DFT results

1. NiAs-type MnSb: DFT (PBEsol) N(E) within ~0.2 eV of E<sub>F</sub> 0.739 states/eV per atom, spin polarization near E<sub>F</sub> -25.14 %, maximum atom-resolved spin moment 2.900 μ_B [lab value: ordered moment = 3.3 μB (NiAs type, powder, for Mn, 293 K, magnetic form factor extrapolated to zero scattering vector, neutron diffraction)]
2. Ag<sub>3</sub>CuNi<sub>2</sub>Sn<sub>2</sub> (P-4m2), -0.8% biaxial strain in the (001) plane: SevenNet-0 (machine-learned potential) E<sub>strained</sub> − E<sub>unstrained</sub> 0.448 meV/atom, average in-plane stress (tensile positive) -0.579 GPa
3. Pb2ZrSnO6 (I4mm), -0.5% biaxial strain in the (001) plane: DFT (PBE) volume 14.5 Å³ per atom
4. Zn4SSe3 (Pm): DFT (r2SCAN) ΔE relative to the Cm ordered structure (42% unlike pairs) 1.996 meV/atom
5. ZrO<sub>2</sub> (P4<sub>2</sub>/nmc), +3% uniaxial strain along [110]: DFT (PBEsol) (remark: doubtful) hole effective mass (harmonic mean over directions) 1.367 m₀
6. MgS (P6<sub>3</sub>mc), -1% biaxial strain in the (0001) plane: PET-OMat-S (machine-learned potential) volume 22.8 Å³ per atom [lab value: unstrained MgS (Fm-3m): volume = 17.61 Å³/atom (diffraction)]
7. HfNb<sub>7</sub>C<sub>2</sub>N<sub>6</sub> (Pmm2), -3.6% biaxial strain in the (100) plane, other dimensions held: DFT (r2SCAN) mean distance to the closest neighbouring atom 2.135 Å, shortest Nb nearest-neighbour distance 2.129 Å, distance from niobium to the furthest atom in its first coordination sphere 2.213 Å
8. InGaSeTe (P-6m2): PET-OMat-S+D3(BJ) (machine-learned potential) G<sub>VRH</sub> 14.56 GPa, Hill-averaged Young's modulus 37.25 GPa, stiffness matrix element C11 66.37 GPa, stiffness matrix element C12 22.05 GPa, stiffness matrix element C13 10.74 GPa, stiffness matrix element C33 42.87 GPa
9. HfTi<sub>3</sub>O<sub>8</sub> (Cm), -3.6% biaxial strain in the (001) plane, other dimensions held: DFT (PBEsol) (remark: doubtful) E<sub>strained</sub> − E<sub>unstrained</sub> 47.73 meV/atom
10. CdHgS<sub>2</sub> (R3m): PBE0@PBE computed band gap 1.66 eV
11. CuAl<sub>3</sub> (Pm-3m): MACE-MPA-0 (machine-learned potential) G<sub>VRH</sub> 22.27 GPa, Hill-averaged Young's modulus 61.76 GPa, ΔE relative to Cmmm 2.16 meV/atom, ν<sub>H</sub> 0.387, isotropic aggregate V<sub>P</sub> 5.489 km s⁻¹, S-wave velocity of the polycrystalline material 2.359 km s⁻¹
12. LiAlO2 (P41212), +0.5% biaxial strain in the (001) plane: DFT (PBEsol) volume 10.5 Å³ per atom [lab value: unstrained LiAlO2 (P41212): volume = 10.43 Å³/atom (345 K, diffraction)]
13. B20 CoSi (P2<sub>1</sub>3), +1.2% biaxial strain in the (001) plane: DFT (PBEsol) (remark: without LO-TO splitting) ω<sub>max</sub>(Γ) 434 cm-1 [lab value: unstrained CoSi (B20 cubic, P213): highest zone-centre phonon = 423.4 cm⁻¹ (single crystal, 40 K, inelastic neutron scattering)]
14. AlB2-type YB<sub>2</sub> (P6/mmm): rSCAN N(E) within ~0.2 eV of E<sub>F</sub> 0.287 states/eV per atom, average v<sub>F</sub> 6.475 10⁵ m/s
15. W<sub>2</sub>SSe<sub>3</sub>, atomically thin sheet: DFT (PBE) hole effective mass (harmonic mean over directions) 0.441 m₀
16. In<sub>2</sub>BSb<sub>3</sub> (P-3m1): DFT (PBEsol) bulk modulus K 55 GPa
17. PbIn<sub>2</sub>Te<sub>4</sub>, atomically thin sheet, on the lattice of PbBi2Te4: hybrid DFT (HSE06) computed band gap 0.40 eV
18. MgZn<sub>3</sub>S<sub>4</sub> (P3m1): DFT (PBE) computed direct gap E<sub>g</sub>,dir 2.353 eV [lab value: Zn0.75Mg0.25S (alloy, P63mc): band gap = 3.95 eV (film, 300 K, optical transmission)]
19. GePbCSn (Pmm2), at 4.5 GPa: DFT (PBEsol) cell length a 4.071 Å, length of lattice vector b 3.677 Å, unit-cell edge length c 5.821 Å, ρ 7.825 g/cc, mean distance to the closest neighbouring atom 2.322 Å, average distance from the Pb site to its 2 nearest neighbors 2.343 Å
20. GeTiO3 (Pm-3m): GW (G0W0@PBE) computed band gap 3.14 eV
21. HfZrN<sub>2</sub> (P-6m2): rVV10 (remark: doubtful) average v<sub>F</sub> 4.594 10⁵ m/s
22. CeNi4Si (Cmmm), -0.75% biaxial strain in the (001) plane: DFT (PBE) volume 13.8 Å³ per atom
23. BaSrHf2O6 (Imm2, no. 44): DFT (PBE) volume 14.4 Å³ per atom
24. In2GaAs3 (P3m1), P3m1 order with 17% unlike pairs: PET-OMat-S (machine-learned potential) formation energy from the elements -0.24 eV/atom
25. Hf<sub>3</sub>ZrO<sub>8</sub> (Amm2): DFT (r2SCAN) formation energy from the elements -3.85 eV/atom
26. KNaH<sub>2</sub>S<sub>2</sub> (Pm), -1.5% biaxial strain in the (001) plane: DFT (PBE) E<sub>strained</sub> − E<sub>unstrained</sub> 0.522 meV/atom, average in-plane stress (tensile positive) -0.269 GPa
27. GdGaGe (P-6m2): MACE-MPA-0 (machine-learned potential) bulk modulus K 76 GPa
28. Zr<sub>2</sub>InB (P6<sub>3</sub>/mmc), +4.5% shear strain between [11-20] and [1-100]: rSCAN N(E) within ~0.2 eV of E<sub>F</sub> 0.597 states/eV per atom
29. FeNiBi2 (Cmmm): DFT (PBEsol) distance from nickel to the furthest atom in its first coordination sphere 2.792 Å
30. L12 MgAg<sub>3</sub>: r2SCAN+rVV10 N(E) within ~0.2 eV of E<sub>F</sub> 0.273 states/eV per atom, average v<sub>F</sub> 12.79 10⁵ m/s
31. In5AlSb4As2 (Cm): r2SCAN+D3(BJ)-ATM volume 31.4 Å³ per atom
32. CsRb<sub>2</sub>Co<sub>2</sub>F<sub>9</sub> (P6<sub>3</sub>/mmc): PBE+U maximum atom-resolved spin moment 3.230 μ_B